Computed values

| crystal | symmetry | case | method | remark | ΔHf [eV atom⁻¹] | lab value |
|---|---|---|---|---|---|---|
| HfO2 | Pca21, #29 | - | optB86b-vdW | doubtful: it includes the strain energy of another functional's geometry | -3.80 | HfO2 (phase not stated): formation enthalpy = -1140 kJ/mol (293 K) |
| WMoTe4 | C2/m, #12 | sheet, 1L nanosheet | DFT-r2SCAN | doubtful: it includes the strain energy of another functional's geometry | -0.20 | - |
| PtPdGeSi | Pmc21 | - | MACE-MPA-0 (machine-learned potential) | - | -0.54 | - |
| M'-YTaO4 | - | - | DFT-PBEsol | doubtful: it includes the strain energy of another functional's geometry | -3.33 | formation enthalpy = -3.571 eV/atom (M' monoclinic, powder, 298 K, oxide melt solution calorimetry with literature oxide enthalpies) |